NdRh2Ge2 (I4/mmm): calculated and measured properties

Lattice constant a. Measurements give 4.153 Å (diffraction) and 4.143 Å (CeAl2Ga2 type). Calculations give 4.111 Å with DFT-PBEsol.